When MnCO3 (manganese carbonate) [R-3c] (pressurized to 5 GPa) is calculated with MACE-MPA-0 (machine-learned potential), the cell volume per atom is 10.5 A^3/atom. When MnCO3 (R-3c) at ambient pressure is measured, the volume is 10.32 Å³/atom (diffraction).
When Si6CSn5 [Cm] (+1.2% uniaxial strain parallel to [100]) is calculated with PET-OMat-S (machine-learned potential), the cell volume per atom is 22.3 A^3/atom.
We ran PBEsol on InAl3P2As2 [Pmm2] (biaxially strained by +3% in the (010) plane, cell otherwise fixed) and found that its computed energy band gap is 1.12 eV.
We ran PBEsol on NaSb [P4/mmm] (in the NaBi lattice) and found that its near-Fermi-level density of states (DOS, window half-width ≈ 0.2 eV) is 0.388 states/eV per atom and its Fermi-surface average of vF is 10.11 10⁵ m/s.
When SnGeS2Se2 [Pm] (+0.8% uniaxial strain parallel to [001]) is calculated with vdW-DF-cx, the computed energy band gap is 0.23 eV.
We ran PBEsol on Ba3Zr2S7 [I4/mmm] and found that its electron band mass is 0.23 m₀.
When TaHfW2N4 [Pmm2] (Pmm2-type order, 67% pairs of dissimilar atoms) is calculated with rSCAN, the computed energy band gap is 0.00 eV.
When BiCu [P63/mmc] is calculated with PBE, the cell volume per atom is 22.0 A^3/atom.